Simulation summary

When a neutral Sc interstitial in ScAlGe (P4/nmm) (24-atom cell) is calculated with GGA-PBEsol, the density of states within about 0.4 eV of the Fermi level is 0.537 states/eV per atom. When the (001) NiCu8 surface (I4/mmm) (3.6 Å film) is calculated with r²SCAN, the theoretical band gap is 0.00 eV. We ran r²SCAN on Ta substituting for Ge in FeGe2 (I4/mcm) (1 in 16) and found that its density of states within about 0.4 eV of the Fermi level is 0.417 states/eV per atom, its spin polarisation near the Fermi level is -4.90 %, its net spin moment of the cell is 13.15 μB and its largest spin moment on one atom is 2.089 μB. We ran HSE on Rb2SrSn2Se4 (C2/m) and found that its theoretical band gap is 1.18 eV. When As substituting for Nb in fergusonite YNbO4 (C2/c) (1 in 4) is calculated with HSE, the lattice constant a is 7.293 Å, the lattice constant b is 11.04 Å, the lattice constant c is 5.154 Å, the mean distance from the doped site to its 4 nearest neighbours is 1.704 Å and the change in volume per atom is -0.296 %. We ran PBE0 on In5AlP4Sb2 (P1) and found that its theoretical widest gap near the Fermi level is 1.141 eV and its theoretical gap between filled and empty levels is 1.141 eV. We ran r2SCAN+SOC on BaLaAu4 (I-4m2) and found that its density of states within about 0.2 eV of the Fermi level is 0.545 states/eV per atom. We ran HSE on C on the Si site in stannite-type Cu2ZnSiTe4 (1 in 5) (remark: doubtful: it includes the strain energy of another functional's geometry) and found that its substitution energy is 3.87 eV. When ordered Cu2Zn0.5Cd0.5PbTe4 (Amm2) is calculated with HSE (remark: doubtful: it includes the strain energy of another functional's geometry), the formation energy is -0.28 eV/atom. When the (110) LiTaIrAl surface (F-43m) (19.4 Å film) is calculated with GGA-PBEsol, the surface energy is 2.51 J/m2. We ran r²SCAN on a neutral Br vacancy in CsScCdBr6 (P312) (27-atom cell, from the pure elements) and found that its formation energy is 3.46 eV. When neutral antisite In on the Ir sublattice in IrInO4 (P2_1/c) (24-atom cell) is calculated with r2SCAN+rVV10, the density of states within about 0.4 eV of the Fermi level is 0.495 states/eV per atom. When CaPt6B2 (P-31m) is calculated with rMS-RPBEl, the density of states within about 0.4 eV of the Fermi level is 0.295 states/eV per atom. When a neutral vacant Ti site in a sheet of Ti2MnTe6 (27-atom cell, from the pure elements) is calculated with HSE (remark: doubtful: it includes the strain energy of another functional's geometry), the formation energy is 4.01 eV. We ran TM on Te on the Al site in TiSi2-type RuAl2 (1 in 32) and found that its theoretical widest gap near the Fermi level is 0.290 eV and its theoretical gap between filled and empty levels is 0.000 eV. When undoped RuAl2 (Fddd) is measured, the band gap is 0.3 eV (polycrystal, 95% dense, Arrhenius fit of resistivity above 500 K). We ran HSE on the (010) Ag2Zn2TeO6 surface (C2/m) (9.2 Å film) and found that its theoretical smallest direct gap is 2.511 eV. When LaZrSi (P4/nmm) is calculated with HSE (remark: doubtful: it includes the strain energy of another functional's geometry), the formation energy is -0.66 eV/atom. When CdSnAsP (I2_12_12_1) is calculated with r2SCAN+rVV10, the density of states within about 0.4 eV of the Fermi level is 0.063 states/eV per atom. When the (110) Sr4ZnIn3 surface (P4/mmm) (13.9 Å film) is calculated with DFT-LDA (remark: doubtful: it includes the strain energy of another functional's geometry), the surface energy is 0.74 J/m2. When Sc2AgGa2 (C2/m) is calculated with HSE (remark: doubtful: it includes the strain energy of another functional's geometry), the formation energy is -0.54 eV/atom. We ran r2SCANh on H on the O site (site 3 of 8) in silicon(IV) oxide (P1) (1 in 32) and found that its theoretical gap between filled and empty levels is 3.402 eV, its net spin moment of the cell is 1 μB and its largest spin moment on one atom is 0.302 μB. We ran HSE on ordered BaGaAlSe3.5S0.5 (Cm) (remark: doubtful: it includes the strain energy of another functional's geometry) and found that its energy of mixing from BaGaAlS4 and BaGaAlSe4 in the P4/nbm structure is 2.273 meV/atom. When the (11-20) Ba2AuO2Br surface (R-3m) (6.4 Å film) is calculated with r²SCAN, the surface energy is 0.53 J/m2. We ran HSE on the (100) surface of Sc6BiSe3 (P21/m) (10.0 Å film) and found that its density of states within about 0.2 eV of the Fermi level is 0.484 states/eV per atom.